Simulation summary

Calculations on GeSiO4 [C2] (+1.5% strain along [100], no Poisson relaxation) with GGA-PBEsol yield an electron effective mass of 0.59 m_e. Calculations on CaSnTi2O6 [Pmm2] with optB88-vdW (remark: doubtful) yield an electron effective mass of 1.10 m_e. With rSCAN, we obtain for SnZnSi2O6 [C2/c] (+1.5% (100) biaxial strain) an electron effective mass of 1.15 m_e. With GFN1-xTB (tight binding), we obtain for BN [Fmm2] (under uniaxial strain of -1.2% in the [100] direction) an electron effective mass of 0.94 m_e. Calculations on TiSiO4 [C2] (-1% (001) biaxial strain) with MS2 (remark: doubtful) yield an electron effective mass of 5.33 m_e. Calculations on Sn2S3Se [P3m1] (+2% (0001) biaxial strain) with PBE+D3(BJ) yield an electron effective mass of 0.35 m_e. Calculations on FeGa3 [P4_2/mnm] with r²SCAN yield an electron effective mass of 0.95 m_e. Calculations on YTaO4 [P-4m2] with GGA-PBEsol (remark: doubtful) yield an electron effective mass of 0.65 m_e. Calculations on Sn3SiC4 [P-43m] with RPBE (remark: doubtful: the k-points may have missed a band edge, or a crossing of bands) yield an electron effective mass of 0.58 m_e. Calculations on CdSn3O4 [P4mm] (in the unit cell of MgSn3O4) with rev-vdW-DF2 (remark: doubtful: the gap is so narrow that the bands may be inverted) yield an electron effective mass of 0.84 m_e. Calculations on SnZnO2 [Cm] with rev-vdW-DF2 yield an electron effective mass of 0.63 m_e. With rSCAN, we obtain for CuGaAsCl [I2_12_12_1] an electron effective mass of 0.12 m_e. Calculations on WTeMo2O12 [Cm] (-1% (001) biaxial strain) with optB88-vdW yield an electron effective mass of 1.87 m_e. With r²SCAN, we obtain for SrPbSn2O6 [Pmm2] an electron effective mass of 0.25 m_e. Calculations on Mo3WS8 [Imm2] (+0.5% (010) biaxial strain) with PBE+D3(BJ) (remark: doubtful) yield an electron effective mass of 0.60 m_e. Calculations on MgGeZn2O4 [Cm] with GGA-PBE yield an electron effective mass of 0.66 m_e. With GGA-PBE, we obtain for Cd6Hg2MgZnTe10 [Pm] (remark: doubtful: the gap is so narrow that the bands may be inverted) an electron effective mass of 0.03 m_e. Experimentally, unstrained ZnS (P63mc) has an electron mass of 0.28 m_e (experimental value quoted from Madelung's 1992 compilation). With GGA-PBEsol, we obtain for wurtzite ZnS (under uniaxial strain of -1.2% in the [11-20] direction) an electron effective mass of 0.17 m_e. With GGA-PBE, we obtain for MgZrO3 [P4mm] an electron effective mass of 0.46 m_e. With GGA-PBE, we obtain for MgZnSiGeO6 [R3] (-3% biaxial strain in the (0001) plane) an electron effective mass of 0.35 m_e. With GGA-PBEsol, we obtain for Y2ScAlO6 [P4/mmm] an electron effective mass of 0.48 m_e. With r²SCAN+D3(BJ), we obtain for InAlPSb [P3m1] an electron effective mass of 0.11 m_e. Calculations on BaPbTi2O6 [Pmm2] ((100)-plane biaxial strain: +3%, cell clamped out of plane) with r²SCAN (remark: doubtful: it relaxed to a cell whose proportions differ from the given one's by over 8%) yield an electron effective mass of 0.85 m_e. Calculations on Ge8SSe3Te4 [Pm] with rev-vdW-DF2 yield an electron effective mass of 0.24 m_e. Calculations on cubic double perovskite MgSr2TeO6 with LDA yield an electron effective mass of 0.37 m_e. Calculations on K2TaAsO6 [Fm-3m] with LDA yield an electron effective mass of 0.35 m_e. With LDA, we obtain for Ag3PO4 [C2/c] (+2% biaxial strain in the (010) plane, other dimensions held) an electron effective mass of 0.57 m_e. Calculations on TlAlH4 [I4/mcm] with GLLB-SC yield an electron effective mass of 0.31 m_e. Calculations on LaBiAl2O6 [P4/nbm] with PBE+D3(BJ) yield an electron effective mass of 0.59 m_e. With mBJ, we obtain for Zn2GaAl3O8 [Cm] an electron effective mass of 0.39 m_e. Calculations on GaBNAs [P-6m2] with PBE+D3(BJ) yield an electron effective mass of 0.17 m_e. Calculations on an isolated sheet of Pt2ZrTiS8 with GGA-PBEsol (remark: doubtful) yield an electron effective mass of 0.45 m_e.